Computed values

Q: What does r2SCAN meta-GGA give for the SrCa2N2 (11-20) surface in P-3m1, No. 164 (film thickness 7.9 Å)?
A: The electron affinity (EA) is 1.87 eV.

Task: estimate the r2SCAN meta-GGA result for the (010) surface of CdGeN2 in Pna21 (13.7 Å film).
Answer: electron affinity (EA) 4.59 eV

Task: estimate the HSE06+D3(BJ) result for a two-dimensional (2D) nanosheet of CuSO4 in P2_1/m, No. 11 (3 layers thick) (remark: not the ground state).
Answer: electron affinity (EA) 5.65 eV

Task: estimate the HSE06 hybrid DFT result for a Te-for-S substitution (next to 2 Hf and 1 Zr) in a sheet of HfZrS2Se2 (substituted fraction x = 1/12) (remark: doubtful).
Answer: electron affinity (EA) 4.85 eV

Task: estimate the DFT (PBEsol) result for the B3PAsSb (010) surface in Cm, No. 8 (film thickness 3.4 Å).
Answer: electron affinity (EA) 4.31 eV

Task: estimate the EV93 result for the KCeSe4 (100) surface in P4/nbm, No. 125 (film thickness 6.3 Å).
Answer: electron affinity (EA) 3.63 eV

Q: What does HSE12 give for the CsAu2P (010) surface in Cmcm, No. 63 (film thickness 14.4 Å)?
A: The electron affinity (EA) is 1.71 eV.

Task: estimate the rVV10 result for a two-dimensional (2D) nanosheet of Sb4STe5 in Cm, No. 8 (2 layers thick) (remark: doubtful).
Answer: electron affinity (EA) 4.52 eV

Q: What does DFT-LDA give for a two-dimensional (2D) nanosheet of WMoS3Se in Pm, No. 6 (layer number N = 1) (remark: doubtful)?
A: The electron affinity (EA) is 4.38 eV.

Task: estimate the rev-vdW-DF2 result for a two-dimensional (2D) nanosheet of β-InSe (layer number N = 1).
Answer: electron affinity (EA) 4.69 eV
When InSe (layered, R3m) is measured, the electron affinity is 4.45 eV (few layers).

Q: What does DFT (PBEsol) give for a thin film exposing the (001) face of Lu2ZrO5 (slab thickness of about 11 Å, indexed in the ordered cell, Lu atoms nearest the surface replaced with La)?
A: The electron affinity (EA) is 0.82 eV.

Task: estimate the r2SCAN+SOC result for the MgGaNO (100) surface in Pca2_1, No. 29 (film thickness 5.6 Å).
Answer: electron affinity (EA) 3.04 eV